SrZrTeO6 (P312), at 6 GPa / HLE17 / calculated Eg 3.53 eV
vanadium molybdenum oxide (V2MoO8) (Cmm2, orthorhombic) / PET-MAD-S 1.6 (machine-learned potential) / average volume per atom 13.3 Å^3/atom; vs measured: volume = 13.18 Å³/atom (diffraction)
MnNi2In3 intermetallic (P4/mmm, tetragonal) / PBEsol+DMFT / largest persistent d-electron local moment in the paramagnet 3.439 Bohr magnetons / largest unscreened (instantaneous) d-shell local moment 3.594 Bohr magnetons
calcium silver tin sulfide (CaAg2SnS4) (I222, orthorhombic) / HSE06 / cell parameter a 6.851 angstrom / b-axis length 7.224 angstrom / lattice constant c 7.891 angstrom / theoretical density 4.276 g/cm³ / avg. NN distance rNN 2.465 angstrom
Cu2Ge3 (P63/mmc), on the lattice of Au2Ge3 / PBEsol / avg. NN distance rNN 2.649 angstrom / average nearest-neighbor distance at the 8-coordinate Cu site 2.696 angstrom
Ta5Pd intermetallic (C2/m, monoclinic) / EAM (force field) (remark: without LO-TO splitting) / maximum zone-center phonon frequency (no LO-TO splitting) 171 cm-1
HgSnBi2 (Fm-3m) / PBEsol / average volume per atom 27.7 Å^3/atom
uranium copper arsenide (UCuAs2) (P4/nmm, tetragonal), (001) plane strained biaxially by +1.5% / HSE06 / magnetic moment per atom 0.54 μB/atom; vs measured: unstrained UCuAs2 (P4/nmm): saturation moment per atom = 0.3175 μB (single crystal, magnetisation)
NiMg3 intermetallic (Pm-3m, cubic) / r2SCAN / average volume per atom 17.3 Å^3/atom
copper indium aluminum oxide (CuIn2AlO5) (P3m1, trigonal) / r2SCAN+rVV10 / ΔEf -1.66 eV per atom
silver uranium fluoride (Ag2UF8) (I4/mmm, tetragonal) / r2SCAN / calculated Eg 1.12 eV
C4H10N4O2 (P21/c), +1.8% shear strain between [010] and [001] / rVV10 (remark: doubtful) / hole eff. mass (directional harmonic avg.) 4.680 m0